VO2(B) (C2/m): calculated and measured properties

Band gap. Measurements give 0.6 eV (give or take 0.1, in a phase that strain holds, at an unstated temperature, by infrared spectroscopy and ellipsometry, on a twinned crystal). Calculations give 0.00 eV with DFT-r2SCAN, 0.00 eV with r²SCAN+rVV10, 0.00 eV with PW91, 0.00 eV with r²SCAN+U, 0.83 eV with DFT-HSE06, 0.00 eV with DFT (LDA), 0.00 eV with DFT-PBE, 0.00 eV with r²SCAN+D3(BJ)-ATM, 0.00 eV with RPBE, 0.00 eV with r²SCAN+U+rVV10, 0.00 eV with DFT-PBEsol, 0.00 eV with vdW-DF-cx, 0.00 eV with LDA+U and 0.37 eV with r²SCANh.

Density. In the lab it is 4.05 g/cm³ (VO2(B)). Calculations give 4.07 g/cm³ with r²SCAN+U+rVV10, 4.07 g/cm³ with DFT-HSE06, 4.08 g/cm³ with r²SCANh, 4.03 g/cm³ with r²SCAN+U, 4.018 g/cm³ with DFT-PBE, 4.07 g/cm³ with DFT-r2SCAN, 4.11 g/cm³ with r²SCAN+rVV10 and 4.145 g/cm³ with DFT-PBEsol.

Volume. In the lab it is 11.42 Å³/atom (diffraction). Calculations give 11.28 Å³/atom with DFT-HSE06, 11.07 Å³/atom with DFT-PBEsol, 11.17 Å³/atom with r²SCAN+rVV10, 12.04 Å³/atom with MACE-MPA-0 (machine-learned potential), 11.38 Å³/atom with r²SCAN+U, 11.27 Å³/atom with DFT-r2SCAN, 11.26 Å³/atom with r²SCANh, 11.42 Å³/atom with DFT-PBE, 11.29 Å³/atom with r²SCAN+U+rVV10, 10.83 Å³/atom with DFT (LDA) and 12.02 Å³/atom with PET-OMat-S (machine-learned potential).